Calculated properties

formula  symmetry  case  observed  theory  remark  result
rhombohedral Ba2BiTaO6  -  V_Bi⁰ center, 40-atom cell, from the pure elements  -  r2SCAN meta-GGA  doubtful: the k-mesh, or the interpolation on it, may be too coarse  formation enthalpy 4.50 eV
shcherbinaite (vanadium pentoxide)  -  -  -  rVV10  -  orientationally averaged effective hole mass (harmonic average) 2.481 m₀
gadolinium aluminate perovskite  Pnma  Ni_Al center, 1 in 8  undoped GdAlO3 (Pnma): optical gap 7.08 eV (host exciton energy)  HSE06 hybrid DFT  doubtful  calculated largest energy gap near the Fermi level 2.534 eV
CsRbLa2O4(11-20) slab  P-6m2  5.6 Å film  -  DFT-LDA  doubtful: it includes the strain energy of another functional's geometry  surface energy 0.90 J/m^2
CaAsP2  P-1  -  -  r2SCAN meta-GGA  -  lattice parameter a 5.667 Å; unit-cell parameter b 5.748 Å; unit cell dimension c 5.797 Å
KNaPdS2  Cmc21  (010) surface, 22.0 Å film  -  DFT (PBEsol)  -  calculated E_g (direct) 0.688 eV
FePd7  Fm-3m  neutral Fe-on-Pd antisite (next to 12 Pd), 32-atom cell  -  DFT (PBEsol)  -  DOS within ~0.4 eV of E_F 1.136 states/eV per atom; spin polarisation near the Fermi level -28.28 %; net spin magnetic moment per cell 25.27 μB; largest atomic spin magnetic moment 3.397 μB
ScInGaN3  P-3m1  Si_N center (next to 3 Ga and 3 In), 1 in 24  -  r2SCAN meta-GGA  doubtful  net spin magnetic moment per cell 0.375 μB; largest atomic spin magnetic moment 0.079 μB
GaAl4N5  I-4  (100) surface, 10.4 Å film  -  DFT (PBEsol)  -  ionization energy 5.74 eV
Pt2Al3  P-3m1  -  -  SCAN+rVV10  -  DOS within ~0.4 eV of E_F 0.178 states/eV per atom
Ag2CuInS4(100) slab  I-4  14.0 Å film  -  DFT-LDA  -  work function Φ 5.45 eV
NbPt8  I4/mmm  -  -  SevenNet-l3i5 (machine-learned potential)  -  volume 15.9 A^3/atom
Ga4Se3S  Cm  -  -  r2SCAN+D3(BJ)  -  average layer-to-layer distance 7.957 Å
MgCdHg2Te4(11-20) slab  R3m  4.6 Å film  -  DFT (PBEsol)  -  surface energy 0.21 J/m^2
Zr3GaN(110) slab  Cmcm  6.4 Å film  -  r2SCAN meta-GGA  -  DOS within ~0.2 eV of E_F 0.951 states/eV per atom
Mn3Ni2  P4/mmm  (110) surface, 7.8 Å film  -  HSE06 hybrid DFT  doubtful  spin polarisation near the Fermi level -13.49 %